HSE06 run on δ-AuSn, uniaxial ε_[11-20] = +1%, ε_⊥ = 0 finished: calculated band gap = 0.00 eV; vs experiment: unstrained AuSn (B8_1, P63/mmc): band gap 0 eV (a metal, no gap)
LDA run on PdPtZn10 (C2/m) finished: calculated band gap = 0.00 eV
rVV10 run on In2ZrF6 (P-3m1), -3.6% biaxial strain in the (0001) plane finished: calculated band gap = 3.31 eV
HSE06 run on ordered Mg0.5Hg0.5Te (R3m) finished: calculated band gap = 0.99 eV
HSE06 run on ordered BaCd2PSb0.5As0.5 (I4mm), constrained to the Ba2Ca4P2SbAs lattice finished: calculated band gap = 0.00 eV
HSE06 run on Ag3AsS4 (I-42m) finished: calculated band gap = 1.60 eV
PBEsol+DMFT run on TiW5 (P-3m1) finished: calculated band gap = 0.00 eV
LDA run on HfZrMoIr (P4mm) finished: calculated band gap = 0.00 eV
PBEsol run on ordered Mg0.625Hg0.375S (P3m1) finished: calculated band gap = 0.70 eV
HSE06 run on Al4NAs3 (Pmm2) finished: calculated band gap = 0.00 eV
HSE06 run on ordered Mg0.5Zn0.5Ga2O4 (R3m) finished: calculated band gap = 4.01 eV; vs experiment: Mg0.5Zn0.5Ga2O4 (alloy, spinel, Fd-3m): optical gap 4.75 eV (single crystal, 298 K, direct, from α² extrapolation, optical absorption)
r²SCAN+rVV10 run on Au3VSSe3 (R3m) finished: calculated band gap = 0.72 eV
LDA run on Mn3Si (Pm-3m) finished: calculated band gap = 0.00 eV; vs experiment: Mn3Si (Fm-3m): band gap 0 eV (metallic, no gap)
PBEsol run on La2TiTe (R-3m) (remark: not the ground state) finished: calculated band gap = 0.00 eV
mBEEF run on Rb2ZrClI2Br3 (Fmm2) finished: calculated band gap = 2.77 eV
HSE06 run on In3SeS (P2/m) finished: calculated band gap = 0.00 eV
HSE06 run on SrLa2 (I4/mmm) finished: calculated band gap = 0.00 eV
PBEsol run on Ta3AlC2 (P63/mmc), +1% uniaxial strain along [1-100] finished: calculated band gap = 0.00 eV
revTPSS run on Rb2HOBr (P21/m), uniaxial ε_[001] = +1%, ε_⊥ = 0 finished: calculated band gap = 3.83 eV
HISS+SOC run on ZrPdCu (I4mm) finished: calculated band gap = 0.00 eV
DSH run on Cu2Al2S3Te (C2), +2.25% biaxial strain in the (100) plane, other dimensions held finished: calculated band gap = 2.89 eV
optB88-vdW run on YZrAl (P4/nmm) finished: calculated band gap = 0.00 eV
HSE06 run on w-AlN, shear strain of +0.75% between the [0001] and [1-100] directions finished: calculated band gap = 5.64 eV; vs experiment: unstrained AlN (P63mc): band gap 6.0 eV (direct)
HSE06 run on SrSiO3 (P212121) finished: calculated band gap = 6.49 eV
LDA run on 4H-SnS2 (P63mc), +4.5% equibiaxial strain in (0001) finished: calculated band gap = 0.60 eV; vs experiment: unstrained SnS2 (4-layer polytype, P63mc): band gap 2.22 eV (optical absorption)
r²SCAN run on Sr3As2 (P-3m1), on the lattice of Ca3As2 (remark: doubtful: it relaxed to a cell whose proportions differ from the given one's by over 8%) finished: calculated band gap = 1.42 eV
DD-PBE0 run on Cs2K3NaH4F2 (C2), +0.5% biaxial strain in the (001) plane finished: calculated band gap = 6.07 eV
LDA run on PtBiS (P213) finished: calculated band gap = 0.00 eV
PBEsol run on ordered Rb0.5K0.5CaAs (P4mm), constrained to the RbKCa2P2 lattice finished: calculated band gap = 1.52 eV
r²SCAN run on Na2ZnSiSe2S2 (C2) finished: calculated band gap = 3.35 eV
MS-B86bl run on Zr4GaSnC2 (P-6m2) finished: calculated band gap = 0.00 eV
HSE06 run on CsScS2 (P63/mmc) finished: calculated band gap = 2.66 eV